Computed values

Task: estimate the hybrid DFT (HSE06) result for WPbO4 [P213] (on the lattice of WSnO4).
Answer: calculated smallest direct gap 5.682 eV
Experimentally, unstrained WPbO4 (I41/a) has an optical gap of 3.8 eV (Urbach fit of room-temperature absorption edge).

Q: What does GLLB-SC give for Be2BiP3Si2 [C2]?
A: The calculated smallest direct gap is 1.138 eV.